Calculated properties

[PBEsol] KLaO6Zr2 [I-42m], biaxial ε∥ = -3.6%, (001) plane: hole mass (harmonic mean over directions) = 1.284 m_e, energy relative to the unstrained cell = 34.68 meV/atom, mean in-plane stress, positive in tension = -11.43 GPa
[r2SCAN] BN [Fm-3m] (remark: doubtful: it includes the strain energy of another functional's geometry): formation energy = 0.56 eV/atom [expt.: BN (phase not stated): formation enthalpy = -60.1 kcal/mol (298 K, mean of calorimetric and equilibrium measurements)]
[PBEsol] BaNi2As2 [C2/m], +1.6% biaxial strain in the (001) plane: lattice constant a = 12.20 Å, lattice constant b = 4.177 Å, lattice constant c = 4.105 Å, density = 6.822 g/cm³, mean distance to the nearest neighbour = 2.524 Å, shortest distance from Ni to its first shell of neighbours = 2.313 Å
[PBE] AlTi [P4/nmm], ε_[110] = +2%, uniaxial: density of states within about 0.2 eV of the Fermi level = 0.929 states/eV per atom
[GFN1-xTB (tight binding)] Ga2InP3 [Imm2]: volume = 23.4 Å³/atom
[PBE] Bi2Te2S, sheet, +1.2% uniaxial strain along a shortest lattice vector: hole mass (harmonic mean over directions) = 0.328 m_e, energy relative to the unstrained cell = 0.712 meV/atom, uniaxial stress, positive in tension = 0.698 N/m
[revTPSS] MgZnO2 [C2/m]: computed band gap = 2.00 eV [expt.: MgZnO2 (alloy, P63mc): band gap = 4.5 eV (film)]
[MACE-MPA-0 (machine-learned potential)] Ca8ZnCuO10 [R-3m]: lowest optical phonon at the zone centre (negative if imaginary) = -64.68 cm⁻¹
[PBE] GaSn [Imm2], biaxial ε∥ = +1%, (001) plane: volume = 24.1 Å³/atom
[PBE] Ge3N4O2Si [P1], ε_[010] = -0.8%, uniaxial: longest distance from Si to its first shell of neighbours = 1.746 Å, mean transverse strain = 0.180 %
[LDA] Br3Cl3Cs2Pb2 [Cm]: density = 4.680 g/cm³, mean distance to the nearest neighbour = 2.982 Å, lattice constant a = 8.086 Å, lattice constant b = 7.952 Å, lattice constant c = 11.33 Å, β of the conventional cell = 90.20 °
[PET-OMat-S (machine-learned potential)] Cd13Fe [C2/m], ε_[010] = +1.5%, uniaxial: energy relative to the unstrained cell = 0.308 meV/atom, uniaxial stress, positive in tension = 0.313 GPa